Simulation summary

Crystal	Space group	Theory	Remark	Result	experiment
Sr2Bi3FeO12	P-31m, #162	r²SCAN	-	largest atom-resolved magnetic moment 2.34 μB; saturation magnetization 0.00 T; energy by which FM order is favored over the best competing order -2.5 meV per magnetic atom	-
Ba3SnTe5	P6_3, #173	r2SCAN+rVV10	the magnetic order is undecided	largest atom-resolved magnetic moment 0.06 μB; saturation magnetization 0.01 T; magnitude of the spin polarisation P at the Fermi energy 57 %	-
ScIn2W4N6	R-3m, #166	r2SCAN+rVV10	the magnetic order is undecided	largest atom-resolved magnetic moment 0.19 μB; saturation magnetization 0.04 T; magnitude of the spin polarisation P at the Fermi energy 13 %; energy by which FM order is favored over the best competing order 2.4 meV per magnetic atom	-
Ba7ZnIr8F48	P1	r²SCAN	the magnetic order is undecided	largest atom-resolved magnetic moment 0.51 μB; saturation magnetization 0.10 T; energy by which FM order is favored over the best competing order 0.0 meV per magnetic atom	-
NiMo2O7	P-1, #2	HSE	-	largest atom-resolved magnetic moment 1.70 μB; saturation magnetization 0.00 T; energy by which FM order is favored over the best competing order -6 meV per magnetic atom	-
Ni6OsZn	Fm-3m	r²SCAN	-	largest atom-resolved magnetic moment 0.77 μB; saturation magnetization 0.43 T; magnitude of the spin polarisation P at the Fermi energy 16 %; energy by which FM order is favored over the best competing order 20 meV per magnetic atom	-
Sr4Ru4O11	Pm	r²SCAN	-	largest atom-resolved magnetic moment 1.30 μB; saturation magnetization 0.39 T; magnitude of the spin polarisation P at the Fermi energy 95 %; energy by which FM order is favored over the best competing order 16 meV per magnetic atom	-
PdAl5F18	P-1	r²SCAN	the magnetic order is undecided	largest atom-resolved magnetic moment 0.65 μB; saturation magnetization 0.04 T; energy by which FM order is favored over the best competing order 0.0 meV per magnetic atom	-
NiMnO3	C2/m, #12	HSE	-	largest atom-resolved magnetic moment 2.65 μB; saturation magnetization 0.68 T; energy by which FM order is favored over the best competing order -25 meV per magnetic atom	NiMnO3 (R-3): ordered moment = 2.2 μB (for Mn, neutron diffraction); NiMnO3 (ilmenite, R-3): saturation magnetisation = 0.126 T (298 K)
VTe3	Cmcm, #63	r2SCAN+rVV10	-	largest atom-resolved magnetic moment 1.06 μB; saturation magnetization 0.00 T; magnitude of the spin polarisation P at the Fermi energy 0.00 %; energy by which FM order is favored over the best competing order -19 meV per magnetic atom	-
Y2Mo2O7	I4_1/a, #88	r2SCAN+U+rVV10	-	largest atom-resolved magnetic moment 1.14 μB; saturation magnetization 0.34 T; energy by which FM order is favored over the best competing order 9 meV per magnetic atom	-
SrMnO3	R-3m	HSE	-	largest atom-resolved magnetic moment 2.52 μB; saturation magnetization 0.00 T; energy by which FM order is favored over the best competing order -88 meV per magnetic atom	SrMnO3 (Pm-3m): ordered moment = 2.6 μB (for Mn, 77 K, neutron diffraction)
La2ScZrSnSiN	C2/m, #12	r²SCAN	the magnetic order is undecided	largest atom-resolved magnetic moment 0.16 μB; saturation magnetization 0.10 T; magnitude of the spin polarisation P at the Fermi energy 0.00 %	-
CuGeO3	P21/c	r2SCAN+U	-	largest atom-resolved magnetic moment 0.71 μB; saturation magnetization 0.00 T; energy by which FM order is favored over the best competing order -1 meV per magnetic atom	-
BaNb16V9Cr12Si8	P-6m2, #187	r²SCAN	-	largest atom-resolved magnetic moment 0.08 μB; saturation magnetization 0.01 T; magnitude of the spin polarisation P at the Fermi energy 6 %	-
Sc2Ti8C9	C2/m	r²SCAN	the magnetic order is undecided	largest atom-resolved magnetic moment 0.07 μB; saturation magnetization 0.05 T; magnitude of the spin polarisation P at the Fermi energy 17 %	-
PrNi3	R-3m	r²SCAN	4f moments left out; the magnetic order is undecided	largest atom-resolved magnetic moment 0.36 μB; saturation magnetization 0.10 T; magnitude of the spin polarisation P at the Fermi energy 39 %; energy by which FM order is favored over the best competing order 1 meV per magnetic atom	saturation moment per atom = 0.393 μB (probably not fully saturated)
K2Ni7O14	R-3	r2SCAN+U+rVV10	-	largest atom-resolved magnetic moment 1.62 μB; saturation magnetization 0.00 T; energy by which FM order is favored over the best competing order -4 meV per magnetic atom	-
α-Cr2O3	-	HSE	-	largest atom-resolved magnetic moment 2.42 μB; saturation magnetization 0.00 T; energy by which FM order is favored over the best competing order -58 meV per magnetic atom	ordered moment = 2.76 μB (corundum, for Cr)
GdTiNbO6	P2_1/c, #14	HSE	the magnetic order is undecided	largest atom-resolved magnetic moment 6.87 μB; saturation magnetization 0.00 T; energy by which FM order is favored over the best competing order 0.0 meV per magnetic atom	-
Cs2I	P4_2/mnm, #136	r²SCAN	-	largest atom-resolved magnetic moment 0.03 μB; saturation magnetization 0.03 T; magnitude of the spin polarisation P at the Fermi energy 26 %	-
KRu4Ga2As2	I4/mmm, #139	r2SCAN+rVV10	the magnetic order is undecided	largest atom-resolved magnetic moment 0.31 μB; saturation magnetization 0.10 T; magnitude of the spin polarisation P at the Fermi energy 44 %; energy by which FM order is favored over the best competing order 1 meV per magnetic atom	-
Ti3Pt2N2	R-3m, #166	r²SCAN	the magnetic order is undecided	largest atom-resolved magnetic moment 0.15 μB; saturation magnetization 0.00 T; magnitude of the spin polarisation P at the Fermi energy 0.00 %; energy by which FM order is favored over the best competing order -1 meV per magnetic atom	-
AlZr12Sn2RuO32	Fmm2, #42	r²SCAN	-	largest atom-resolved magnetic moment 1.54 μB; saturation magnetization 0.00 T; energy by which FM order is favored over the best competing order -1 meV per magnetic atom	-
Tl6HgMoP8O16F16	C2/m	r2SCAN+rVV10	the magnetic order is undecided	largest atom-resolved magnetic moment 2.24 μB; saturation magnetization 0.06 T; energy by which FM order is favored over the best competing order 0.0 meV per magnetic atom	-
MgCrB4	Immm	r²SCAN	-	largest atom-resolved magnetic moment 2.00 μB; saturation magnetization 0.00 T; magnitude of the spin polarisation P at the Fermi energy 0.00 %; energy by which FM order is favored over the best competing order -80 meV per magnetic atom	-
SnV2Br6	P312, #149	r2SCAN+rVV10	-	largest atom-resolved magnetic moment 2.50 μB; saturation magnetization 0.00 T; energy by which FM order is favored over the best competing order -108 meV per magnetic atom	-
Ba2Y3Ge4	Pnma, #62	r²SCAN	-	largest atom-resolved magnetic moment 0.12 μB; saturation magnetization 0.04 T; magnitude of the spin polarisation P at the Fermi energy 39 %	-
FeIn31O48	R-3, #148	r²SCAN	the magnetic order is undecided	largest atom-resolved magnetic moment 4.00 μB; saturation magnetization 0.06 T; energy by which FM order is favored over the best competing order 0.0 meV per magnetic atom	-
LiNb6O12	P-1, #2	r²SCAN	the magnetic order is undecided	largest atom-resolved magnetic moment 0.09 μB; saturation magnetization 0.01 T; magnitude of the spin polarisation P at the Fermi energy 8 %; energy by which FM order is favored over the best competing order 2 meV per magnetic atom	-
CuNb2O6	C2/c, #15	HSE	-	largest atom-resolved magnetic moment 0.77 μB; saturation magnetization 0.00 T; energy by which FM order is favored over the best competing order -3 meV per magnetic atom	-
K2VO3	Cmce	r²SCAN	-	largest atom-resolved magnetic moment 0.60 μB; saturation magnetization 0.00 T; energy by which FM order is favored over the best competing order -54 meV per magnetic atom	-